Simulation summary

Formula	Space group	Case	Method	Remark	Result	measured
Mg₂TeSe	P4/mmm	-	PBEsol	-	computed energy band gap 0.71 eV	-
SnS	P3m1	-	rev-vdW-DF2	doubtful: it relaxed to a cell whose proportions differ from the given one's by over 8%	heat of formation -0.49 eV per atom	SnS (Pnma): formation enthalpy -100 kJ/mol (298 K)
Ru₆GeSi₂	P6̄2m	on the lattice of Pd6GeSi2	HISS	doubtful: the cell isn't fully relaxed	density of states N(E) averaged over approximately E_F ± 0.2 eV 0.419 states/eV per atom; spin polarization around the Fermi energy -10.92 %; highest spin moment of any atom 1.534 Bohr magnetons	-
MgCN₂	P6₃/mmc	-	SevenNet-l3i5 (machine-learned potential)	-	V/N 11.2 Å³/atom	-
PdBa₂O₄	Cmmm	-	SevenNet-l3i5 (machine-learned potential)	-	V/N 20.3 Å³/atom	-
SnTiScN	P6₃mc	-	r²SCAN	-	unit-cell parameter a 3.203 Å; c-axis lattice parameter 13.99 Å; calculated density 6.028 g cm⁻³; average nearest-neighbor distance ⟨d_NN⟩ 2.353 Å	-
LiCsSO₄	F4̄3m	-	PBEsol+D3(BJ)	-	V/N 16.4 Å³/atom	LiCsSO4 (Pnma): volume 16.25 Å³/atom (diffraction)
NbInO₄	Cmcm	-	r²SCAN	without LO-TO splitting	ω_max(Γ) 905 cm⁻¹	NbInO4 (P2/c): highest zone-centre phonon 817 cm⁻¹ (powder, Raman spectroscopy)
MnCd₂Te₃	P6₃mc	-	MACE-MPA-0 (machine-learned potential)	not the ground state	c44 10.10 GPa; Poisson's ratio from the Hill-averaged bulk and shear moduli 0.352; isotropic aggregate V_P 3.250 km s⁻¹; transverse elastic wave velocity in the polycrystal 1.553 km s⁻¹; θ_D from the mean sound velocity 157.9 K	-
ZnFe₆Si	P4/mmm	-	r²SCAN	-	net magnetization 1.84 μ_B/atom	-
Al₃Ir	P3̄m1	-	WC	doubtful	average v_F 5.608 10⁵ m/s	-
RbKNaTiOF5	Imm2	-	PBEsol	doubtful	m_e* 9.08 m_0	-
NiCoLaP₂	I4̄m2	+1% biaxial strain in the (001) plane	r²SCAN	-	frequency of the lowest Γ-point optical mode (negative values denote imaginary frequencies) 115.0 cm⁻¹	-
Sn₂Hg₃Se₂Te₃	R3m	-	PBEsol	-	frequency of the lowest Γ-point optical mode (negative values denote imaginary frequencies) 17.24 cm⁻¹	-
HfInPd₂	P4/mmm	on the lattice of Pd2InAl	HSE06	-	computed energy band gap 0.00 eV	unstrained HfInPd2 (Heusler, Fm-3m): band gap 0 eV (a metal, no gap)
SnGe₆Si	P3m1	-	r²SCAN	-	heat of formation 0.07 eV per atom	-